formula & space group & case & functional & remark & cell volume per atom [A^3/atom] & experiment \\
\hline
GaSbNAs & Pmn2$_1$, #31 & - & DFT-LDA & - & 19.0 & - \\
ordered In$_{0.5}$Al$_{0.5}$Sn & P4/mmm, #123 & - & DFT (PBEsol) & - & 24.0 & - \\
ZrSnSSe$_3$ & P3m1, #156 & at 1 GPa & r²SCAN+D3(BJ)-ATM & - & 24.6 & - \\
SrTiPt2Ga & I-4m2 & - & hybrid DFT (HSE06) & - & 20.1 & - \\
Ga$_9$NAs$_8$ & P31m, #157 & - & r²SCAN+rVV10 & - & 21.0 & - \\
Zn$_3$Hg$_3$Se$_5$Te & P3m1, #156 & - & DFT (PBEsol) & - & 26.4 & - \\
SrGe$_2$Bi & P4/mmm, #123 & - & DFT (r2SCAN) & - & 25.7 & - \\
Mg$_5$InSi & P4/mmm, #123 & - & SCAN+rVV10 & - & 21.6 & - \\
NaLiCdO$_2$ & C2/m, #12 & - & HSEsol & - & 12.6 & - \\
Na$_2$CaSnBr$_6$ & R3, #146 & - & vdW-DF & - & 34.2 & - \\
Mg$_2$YIr$_2$ & I4/mmm, #139 & - & MS0 & - & 19.4 & - \\
Cd$_3$Mg$_3$S$_5$Te & P3m1, #156 & - & revPBE0 & - & 25.9 & - \\
MgCa$_3$O$_4$ & P-43m, #215 & - & DFT (PBEsol) & - & 15.9 & - \\
B$_2$PAs & Pmc2$_1$, #26 & +1.2% biaxial strain in the (001) plane & rSCAN & - & 12.9 & - \\
MoIr$_3$ & P6$_3$/mmc, #194 & +1.5% biaxial strain in the (0001) plane & DFT (PBEsol) & - & 14.5 & unstrained MoIr3 (P63/mmc): volume 14.29 Å³/atom (diffraction) \\
Ga$_3$AlAs$_3$Sb & R3m, #160 & - & HISS & - & 23.9 & - \\
LiSb$_3$O$_4$Cl$_2$ & Amm2, #38 & +3% biaxial strain in the (100) plane & MACE-MPA-0 (machine-learned potential) & - & 18.2 & - \\
ZnPt$_2$In & Pmm2, #25 & - & DFT (PBEsol) & - & 15.8 & - \\
stannite ZnAg2GeS4 & - & - & DFT-LDA & - & 20.2 & - \\
Sc2SeS & R-3m & - & DFT (PBEsol) & - & 18.3 & - \\
PtNiCoAl3 & P4mm & - & DFT (r2SCAN) & - & 12.5 & - \\
Pb$_3$S$_2$Se & C2/c, #15 & - & DFT-LDA & - & 26.0 & - \\
palmierite-type Sr$_3$V$_2$O$_8$ & - & - & DFT (r2SCAN) & - & 14.1 & volume 14.10 Å³/atom (diffraction) \\
ZnTiF6 & Fm-3m & - & DFT (r2SCAN) & - & 14.6 & - \\
CuS$_2$Cl & C222$_1$, #20 & - & HSE06+D3 & doubtful: it relaxed to a cell whose proportions differ from the given one's by over 8% & 23.1 & - \\
Sc$_3$Zn$_2$Ga & P-3m1, #164 & - & DFT-LDA & - & 17.4 & - \\
YRh$_3$Ga$_2$ & P6/mmm, #191 & - & PET-OMAD-S (machine-learned potential) & - & 16.5 & - \\
In$_4$BiSb$_3$ & I4mm, #107 & - & HSE06+D3(BJ) & - & 27.0 & - \\
Mg$_6$LaTi & P4/mmm, #123 & - & DFT (PBEsol) & not the ground state & 23.0 & - \\
AuLi$_2$Zn & F-43m, #216 & - & hybrid DFT (HSE06) & - & 15.0 & - \\
ordered Rb$_2$S$_{0.5}$Se$_{0.5}$ & P4/mmm, #123 & -1% biaxial strain in the (001) plane & hybrid DFT (HSE06) & - & 40.9 & - \\
Sc$_3$Mo & Immm, #71 & - & rMS-RPBEl & - & 21.3 & - \\